Simulation summary

tetragonal AcOCl (P4/nmm) | r²SCAN+rVV10 | calculated energy gap 4.7 eV
orthorhombic TcTaTe₄ (Pmmn) | HSE06 | calculated energy gap 0.8 eV
K2Pb2Se3 (C2/c) | HSE06 | calculated energy gap 2.0 eV
Rb2BaP2O7 (R-3m) | HSE06 | calculated energy gap 5.8 eV
rhombohedral BiAc₂Sb (R-3m) | HSE06 | calculated energy gap 0.0 eV
monoclinic GeSeS (Pm) | DD-RSH-CAM with spin-orbit coupling | calculated energy gap 1.7 eV
monoclinic B₂O₃ (Cc) | HSE06 | calculated energy gap 8.1 eV; vs experiment: B2O3 (amorphous): optical gap = 7.2 eV (UV absorption edge)
tetragonal VPO₄ (I-4) | r²SCAN+U | calculated energy gap 2.5 eV
YbTaON2 (Pnma) | r2SCAN | calculated energy gap 0.0 eV
Cs2CuCl4 (Pnma) | r2SCAN | calculated energy gap 1.0 eV
rhombohedral NaH₃F₄ (R-3) | HSE06 | calculated energy gap 9.9 eV
Hg2NiWO6 (P312) | r²SCAN+U | calculated energy gap 0.1 eV
monoclinic Be₂PN₃ (Cc) | PBE | calculated energy gap 3.6 eV
orthorhombic Mg₃PN (Imma) | r²SCAN+rVV10 | calculated energy gap 2.1 eV
cubic Ca₂NF (Fd-3m) | HSE06 | calculated energy gap 3.0 eV
hexagonal BeLiSb (P6₃mc) | PBE | calculated energy gap 0.9 eV
cubic elpasolite InKCs₂Cl₆ | HSE06 | calculated energy gap 5.2 eV
tetragonal GaCuBr₄ (I-4) | HSE06 | calculated energy gap 3.4 eV
NaMnGa2O5 (C2/m) | r²SCAN+U | calculated energy gap 2.7 eV
orthorhombic CdBrF (Pmmn) | GW (G0W0 from r²SCAN) | calculated energy gap 4.4 eV
rhombohedral Lu₂K₂GeSe₅ (R3m) | HSE06 | calculated energy gap 2.3 eV
hexagonal AlNaSiO₄ (P-6) | HSE06 | calculated energy gap 6.8 eV
monoclinic HfMoO₇Te (P2₁/m) | r²SCAN+D4 | calculated energy gap 4.1 eV
rhombohedral AlMgNaF₆ (R3) | HSE06 | calculated energy gap 9.6 eV
orthorhombic CsHClF (Ima2) | HSE06 | calculated energy gap 6.5 eV
Tl2Ag2TeS (P21/m) | r²SCAN+rVV10 | calculated energy gap 0.8 eV
Ba2LuPaO6 (Fm-3m) | HSE06 | calculated energy gap 5.4 eV
monoclinic TaFeO₄ (P2/c) | HSE06 | calculated energy gap 4.0 eV
monoclinic ThCO₆Te (P2₁/c) | r2SCAN | calculated energy gap 4.3 eV
Sc2PtSn (P21/m) | r2SCAN | calculated energy gap 0.0 eV
Ho4OsZn3 (P4/mmm) | r2SCAN (remark: 4f levels left out) | calculated energy gap 0.0 eV
MgZn3Te4 (Pmn21) | HSE06 | calculated energy gap 2.5 eV; vs experiment: MgZn3Te4 (alloy, F-43m): band gap = 2.4 eV (UV-vis-NIR transmittance)